Crystal  Space group  System  Method  Result  measured
Hf2ZrN4  R-3m  -  HSE06  calculated band gap 1.9 eV  -
RhCu3Be4  Im-3m  spin-orbit: if heavy  r2SCAN  logarithmic mean energy of the phonons that couple 21.4 meV; London penetration depth without defects in r2SCAN, with any correction for spin-orbit coupling 40 nm; coherence length without defects in r2SCAN, with any correction for spin-orbit coupling 182 nm; spread of the superconducting gap over the Fermi surface in r2SCAN, with any correction for spin-orbit coupling 40 %; product of λ and the phonons' mean square energy in r2SCAN, with any correction for spin-orbit coupling 553 meV²  -
Cs2Sr2SbAsO6  P-3  -  r2SCAN  formation energy -2.2 eV per atom  -
ZnMoO4  P2/c  (010) surface  r2SCAN  surface energy 0.4 J/m²  -
ordered Mg3As1.5P0.5  P-3m1  temperature: 900, bands: hse06, doping: 19  Boltzmann transport at a constant relaxation time (r2SCAN's bands fitted to HSE06's, with spin-orbit coupling)  Seebeck coefficient with 10¹⁹ holes per cm³ at 900 K from the bands alone 366 μV/K; conductivity mass with 10¹⁹ holes per cm³ at 900 K 0.46 mₑ; complexity factor with 10¹⁹ holes per cm³ at 900 K 1.4; peak power factor with holes at 900 K for 10 fs 18.7 μW/(cm K²); peak power factor with holes at 900 K for 10 fs along the best axis 35.3 μW/(cm K²); ratio of the best axis's peak power factor with holes at 900 K to the worst axis's at that doping 3.5  -
ZrSnSi2Se6  R3  -  r2SCAN+rVV10  bulk modulus 30 GPa  -
scandium carbodiimide (Sc2(CN2)3)  R-3c  -  r2SCAN+rVV10  formation energy -0.9 eV per atom  -
Mg7Si8O22(O2)  C2/m  -  r2SCAN, of the electrons alone, at long wavelengths  birefringence 0.022; refractive index 1.589  -
CaV4O11  Cmcm  -  r2SCAN  net magnetic moment 0.0 μB per atom  -
NaMo2O4  P-1  temperature: 900, bands: hse06, carriers: electrons, doping: 19  AMSET without the carriers' screening of phonons (r2SCAN's bands fitted to HSE06's, with spin-orbit coupling)  Seebeck coefficient with 10¹⁹ electrons per cm³ at 900 K by AMSET -385 μV/K; peak power factor with electrons at 900 K by AMSET 7.0 μW/(cm K²); peak power factor with electrons at 900 K by AMSET along the best axis 20.6 μW/(cm K²); ratio of the best axis's peak power factor with electrons at 900 K by AMSET to the worst axis's at that doping 1000; peak figure of merit with electrons at 900 K for an assumed lattice 0.54  -
Ti5Al2C3  R-3m  -  r2SCAN  volume 13 Å³ per atom  -
silver diphosphide (AgP2)  P21/c  temperature: 300  Boltzmann equation in PET-MAD, on a structure that the potential relaxed and DFT didn't  mean lattice thermal conductivity at 300 K by the Boltzmann equation in a learned potential 0.67 W/(m K); lattice thermal conductivity in its best direction at 300 K by the Boltzmann equation in a learned potential 0.91 W/(m K); lattice thermal conductivity in its worst direction at 300 K by the Boltzmann equation in a learned potential 0.45 W/(m K); ratio of the best direction's lattice thermal conductivity to the worst's at 300 K by the Boltzmann equation in a learned potential 2.02; mean lattice thermal conductivity with one isotope of each element at 300 K by the Boltzmann equation in a learned potential 0.67 W/(m K); mean width of the phonons, as a share of their frequency, at 300 K by the Boltzmann equation in a learned potential 5.60 %  -
ScTi2B4C  P63/mmc  -  r2SCAN  formation energy -1.0 eV per atom  -
ordered CdSe0.5S0.5  P3m1  -  r2SCAN  density 5.15 g/cm³; energy above competing phases 8 meV/atom; cohesive energy 2.69 eV/atom  -
TiW3O8  P3m1  -  r2SCAN+U  net magnetic moment 0.0 μB per atom  -
monoclinic ScOF  P21/c  -  HSE06  calculated least direct gap 6.53 eV  -
BiZn(OH)Te2·3H2O  Cm  -  r2SCAN with spin-orbit coupling  spin splitting at the valence edge in r2SCAN 152 meV; linear coefficient of the valence edge's spin splitting in r2SCAN 0.58 eV Å; share of Rashba's pattern in the valence edge's spins in r2SCAN 63 %; share of the valence edge's spins on one axis in r2SCAN 96 %; overall share of the valence edge's spins on one axis in r2SCAN 87 %  -
SrLaAgTe3  Pnma  -  r2SCAN+rVV10  density 6.06 g/cm³; energy above competing phases 14 meV/atom; cohesive energy 4.30 eV/atom  -
Dy6MgSc2HfS14  Pm  -  r2SCAN+rVV10  density 5.68 g/cm³; energy above competing phases 26 meV/atom; states at Fermi level 0.20 per eV per atom  -
rhodium vanadate (RhVO4)  P43  -  r2SCAN+U  volume 10 Å³ per atom  -
CaSnO3  R-3  temperature: 300  r2SCAN  lattice thermal conductivity in its best direction at 300 K by the Boltzmann equation in r2SCAN 13.18 W/(m K); mean lattice thermal conductivity with one isotope of each element at 300 K by the Boltzmann equation in r2SCAN 11.99 W/(m K); share of the heat-carrying phonons' scattering that is by four-phonon collisions at 300 K by the Boltzmann equation in r2SCAN 3.4 %; free path beyond which half of the heat is carried at 300 K by the Boltzmann equation in r2SCAN 69.0 nm; lattice thermal conductivity along a at 300 K by the Boltzmann equation in r2SCAN 13.18 W/(m K); lattice thermal conductivity along b at 300 K by the Boltzmann equation in r2SCAN 13.18 W/(m K)  CaSnO3 (Pnma): thermal conductivity 0.03 W/(cm K) (337.4 K, specimen density 5.08 g/cm3, 0.57% water absorption, second run)
ZnGa2ON2  P3m1  temperature: 300, grain: 20  Boltzmann equation in PET-MAD, on a structure that the potential relaxed and DFT didn't  share of the lattice thermal conductivity that is tunnelling between modes at 300 K by the Boltzmann equation in a learned potential 0.56 %; share of the heat-carrying phonons' scattering that is by four-phonon collisions at 300 K by the Boltzmann equation in a learned potential 5.6 %; free path beyond which half of the heat is carried at 300 K by the Boltzmann equation in a learned potential 215.6 nm; lattice thermal conductivity along a at 300 K by the Boltzmann equation in a learned potential 70.10 W/(m K); lattice thermal conductivity along b at 300 K by the Boltzmann equation in a learned potential 70.10 W/(m K); lattice thermal conductivity along c at 300 K by the Boltzmann equation in a learned potential 56.60 W/(m K)  -
KGaAl2SnP4  R3m  -  Boltzmann equation in r2SCAN+rVV10  share of the lattice thermal conductivity that is tunnelling between modes at 300 K by the Boltzmann equation in r2SCAN 0.73 %; ratio of the lattice thermal conductivity in r2SCAN with dispersion forces at 300 K in the best direction to that in the worst 6.3; lattice thermal conductivity in r2SCAN with dispersion forces at 300 K in the worst direction 2.18 W/(m K); mean width of the phonons, as a share of their frequency, in r2SCAN with dispersion forces at 300 K 0.6 %; mean lattice thermal conductivity at 300 K by the Boltzmann equation in r2SCAN 9.89 W/(m K)  -
Sc3SeS2  Fddd  -  linear response in r2SCAN  electron-phonon coupling λ 0.60  -
BaY2ZrTe6  P-31m  -  HSE06  calculated least direct gap 1.51 eV; calculated band gap with spin-orbit coupling 0.91 eV  -
MgAgGa  Pnma  -  r2SCAN  volume 18 Å³ per atom  -
(ClF2)(PF6)  Pcca  (010)-oriented surface  r2SCAN+rVV10  ionization potential 10.4 eV  -
manganese(II,III) oxide (Mn3O4)  I41/amd  -  r2SCAN+U  net magnetic moment 0.0 μB per atom  net moment 0.264 μB/atom (the net moment of a spiral magnetic structure, on a single crystal)
Ti4Pd5Sb5  I-4  -  r2SCAN  formation energy -0.6 eV per atom  -
dimolybdenum phosphide (Mo2P)  P21/m  -  r2SCAN  formation energy -0.5 eV per atom  -
ScZr4N4  I4/m  -  anisotropic Eliashberg theory in r2SCAN  superconducting temperature by anisotropic Eliashberg theory in r2SCAN, with any correction for spin-orbit coupling 13.1 K  -
SrLa3Mn4Sn4(001) slab  P4/nmm  -  r2SCAN  surface energy 0.4 J/m²  -